Simulation summary

[GGA-PBEsol] Ti4Nb3Al9 [P4/mmm]: unit-cell edge length a = 5.597 Å, lattice constant c = 8.146 Å [expt.: a = 5.607, c = 8.27 Å (X-ray diffraction)]
[GGA-PBEsol] Al₃In [I4/mmm], Pb substituting for Al (site 2 of 2), 1 out of 24: substitution energy E_sub = 0.7 eV
[optB88-vdW] Ti2NbVO8 [P1]: magnetic moment per atom = 0.2 μB per atom
[GGA-PBE] AlBAs₂(110) surface [C2/m], film thickness 3.5 Å: ⟨d_NN⟩ = 2.017 Å, height difference between the highest and lowest nuclei in the film = 2.117 Å, shortest interatomic distance = 1.939 Å
[GGA-PBEsol] ZrHfO₄ [P4̄m2], neutral Hf-site vacancy, 24-atom supercell: total spin moment m_s of the cell = 4 μ_B, largest on-site spin moment = 0.625 μ_B
[r2SCAN meta-GGA] Zr₃Si₃N₈ [Pm] (remark: doubtful): CBM effective mass = 0.98 m₀
[BLYP] InN [F-43m], (110) surface, 10.6 Å film: EA = 4.5 eV [expt.: InN (P63mc): electron affinity 5.8 eV (approximate)]
[r2SCAN meta-GGA] Pb₂Sn₄Se₃Te₃(110) surface [P2/m], film thickness 7.6 Å: EA = 4.3 eV
[r²SCAN+D3(BJ)] TaNbW₂Se₈ [Pmm2], Bi substituting for Se (site 3 of 4), 1 out of 16: DOS near E_F (about ±0.4 eV) = 0.285 states/eV per atom
[GGA-PBEsol] TiNbAlC [P-6m2], (11-20) surface, 4.6 Å film: WF = 3.8 eV
[GGA-PBEsol] MgFeF₄ [Cmmm]: mean atomic volume = 12 Å^3/atom
[GGA-PBEsol] Sc₂MgO₄ [Fd3̄m]: volumetric mass density = 3.558 g/cm^3, ⟨d_NN⟩ = 2.048 Å, unit-cell edge length a = 8.730 Å, mean interatomic distance between magnesium and its 4 nearest neighbouring atoms = 2.025 Å
[MACE-MPA-0 (machine-learned potential)] InGaO₃ [R3c]: mean atomic volume = 11 Å^3/atom [expt.: InGaO3 (P63/mmc): volume 11.42 Å³/atom (diffraction)]
[r2SCAN meta-GGA] Ga₃Sn [Cm], Zn substituting for Ga (site 1 of 3), 1 out of 24: DOS near E_F (about ±0.4 eV) = 0.248 states/eV per atom
[HSE06+D3(BJ)] Mg₂H₂O₃ [P3̄m1]: calculated largest energy gap near the Fermi level = 5.976 eV, calculated electronic gap between occupied and empty levels = 5.976 eV
[r2SCAN meta-GGA] epsilon-Fe2N-type W₂C, Cl substituting for C (site 1 of 2), 1 out of 9: substitution energy E_sub = 5.9 eV